Calculations on SrPtZn₂ (R3̄m) with HISS yield a mean atomic volume of 22.5 Å³ per atom.
With PET-OMat-S (machine-learned potential), we obtain for orthorhombic Cu₂CdGeS₄ a mean atomic volume of 20.3 Å³ per atom. As measured, it has a volume of 19.85 Å³/atom (diffraction).
With DFT (r2SCAN), we obtain for K4IClBr2 (I-4) (remark: doubtful) a directionally averaged hole effective mass (harmonic mean) of 9.186 m₀.
With AFQMC, we obtain for CsH (P6₃/mmc) a cohesive energy of the solid of 1.798 eV/atom. When CsH (Fm-3m) is measured, the cohesive energy is 82.7 kcal/mol (298 K).
With DFT (PBEsol), we obtain for ordered Ta₀.₄Nb₀.₆ (Fmmm) (remark: without LO-TO splitting) a highest Γ-point phonon frequency of 168 cm⁻¹.
With HSE06+D3(BJ), we obtain for TaPt₂SSe₅ (P3m1) ((0001) biaxial strain, ε = -0.8%) a calculated band-gap energy of 0.00 eV.
Calculations on Cr4Ru (I4/m) with PET-OMAD-S (machine-learned potential) yield a mean atomic volume of 11.7 Å³ per atom.
With hybrid DFT (HSE06), we obtain for Fr2Rb6Te3Se (Fmm2) a directionally averaged hole effective mass (harmonic mean) of 1.827 m₀ and a mixing energy relative to FrRb₃Te₂ and FrRb₃Se₂ in the P4̄m2 structure of 4.473 meV atom⁻¹.
Calculations on Zr4CO3 (P2/m) with DFT (PBEsol) yield a DOS within ~0.2 eV of E_F of 0.329 states/eV per atom, a Voigt–Reuss–Hill shear modulus of 131.4 GPa, an isotropic Young's modulus in the Voigt–Reuss–Hill (VRH) scheme of 329.5 GPa, a Poisson's ratio (Voigt–Reuss–Hill average) of 0.253, an isotropic aggregate V_P of 7.364 km/s and a transverse acoustic velocity v_T in polycrystalline form of 4.233 km/s.
With PBEsol+DMFT, we obtain for hexagonal MoTe₂ (shear strain of +4.5% between the [11̄00] and [0001] directions) a maximum dynamically screened moment of a d shell in the paramagnetic state of 0.092 Bohr magnetons and a max. d-shell μ_inst of 1.785 Bohr magnetons.
With TASK, we obtain for Rb₂AgBi (Cmcm) (remark: doubtful) a directionally averaged hole effective mass (harmonic mean) of 3.159 m₀.
With DFT-LDA, we obtain for BeSe (P4₂/mnm) a mean atomic volume of 17.3 Å³ per atom.
With PET-OMAD-S (machine-learned potential), we obtain for LaPt₂Au (P4/mmm) an elastic modulus C44 of 31.18 GPa, a Poisson's ratio (Voigt–Reuss–Hill average) of 0.410, an isotropic aggregate V_P of 3.330 km/s, a transverse acoustic velocity v_T in polycrystalline form of 1.303 km/s and a Debye temperature Θ_D from the average sound velocity of 164.0 K.
Calculations on Cu6SnMoSe4S4 (Imm2) with DFT (PBEsol) yield a compression modulus of 61 GPa.
Calculations on Ba₂AgSb (R3m) with DFT (r2SCAN) yield a m_e* of 0.43 m₀.
With hybrid DFT (HSE06), we obtain for half-Heusler TiIrSb (F4̄3m) (under 2 GPa) a calculated band-gap energy of 1.71 eV. In the lab, TiIrSb (F-43m) at ambient pressure shows an optical gap of 2.4 eV (diffuse reflectance).
Calculations on RhCo₂Al₄ (R3̄m) with DFT (PBEsol) yield a compression modulus of 161 GPa.
Calculations on ZrPd₂O₆ (P3̄1m) (uniaxial [11̄00] strain of -1%) with hybrid DFT (HSE06) yield a calculated smallest direct gap of 2.775 eV.
Calculations on Zr₃HfTi₂Ge₂Si (Amm2) with PET-OMat-S (machine-learned potential) yield a transverse acoustic velocity v_T in polycrystalline form of 3.110 km/s and a Debye temperature Θ_D from the average sound velocity of 388.4 K.
Calculations on TaNb3Mo4 (Pmmm) with DFT (PBEsol) yield a DOS within ~0.2 eV of E_F of 0.593 states/eV per atom, a Voigt–Reuss–Hill shear modulus of 88.45 GPa, an isotropic Young's modulus in the Voigt–Reuss–Hill (VRH) scheme of 235.9 GPa, a Poisson's ratio (Voigt–Reuss–Hill average) of 0.334, an isotropic aggregate V_P of 5.744 km/s and a transverse acoustic velocity v_T in polycrystalline form of 2.869 km/s.
With DFT-LDA, we obtain for WSe₃ (Imma) (remark: doubtful: it includes the strain energy of another functional's geometry) a heat of formation of -0.10 eV/atom.
With PET-OMAD-S+D3(BJ) (machine-learned potential), we obtain for pseudobrookite-type Al₂TiO₅ (uniaxial [001] strain of +2%) a mean atomic volume of 10.1 Å³ per atom.
With WC, we obtain for GaAl5P5As (Cm) a calculated smallest direct gap of 1.722 eV.
Calculations on Ta₂CoIr₃ (R3̄m) with AM05 yield a heat of formation of -0.30 eV/atom.
With SCAN, we obtain for TiIrCu₂ (P4/mmm) a heat of formation of -0.38 eV/atom.
Calculations on CaCuP (P6₃/mmc) with DFT (PBEsol) yield a DOS within ~0.2 eV of E_F of 0.152 states/eV per atom, a Voigt–Reuss–Hill shear modulus of 55.20 GPa, an isotropic Young's modulus in the Voigt–Reuss–Hill (VRH) scheme of 134.9 GPa, an elastic modulus C11 of 198.3 GPa, an elastic modulus C12 of 50.81 GPa and an elastic modulus C13 of 42.57 GPa.
With DFT (PBEsol), we obtain for Zr3C2 (P-3m1) a compression modulus of 150 GPa.
Calculations on WGe5C6 (C222) with hybrid DFT (HSE06) yield a heat of formation of 0.61 eV/atom.
Calculations on Ti2CoAl3 (P4/mmm) with MACE-MPA-0 (machine-learned potential) (remark: without LO-TO splitting) yield a highest Γ-point phonon frequency of 341 cm⁻¹.
With PET-OMat-S (machine-learned potential), we obtain for NbPtSi₂ (P4/nmm) a lowest ω_opt(Γ) (< 0 if imaginary) of -29.88 cm⁻¹.
With DFT (PBEsol), we obtain for Ta₂W₇ (P3̄m1) an elastic modulus C33 of 454.5 GPa, an elastic modulus C44 of 151.4 GPa, a Poisson's ratio (Voigt–Reuss–Hill average) of 0.299, an isotropic aggregate V_P of 5.048 km/s, a transverse acoustic velocity v_T in polycrystalline form of 2.703 km/s and a Debye temperature Θ_D from the average sound velocity of 356.4 K.
Calculations on AgAu₂TeSe₃Cl (Cm) with TPSSh yield a calculated smallest direct gap of 1.472 eV.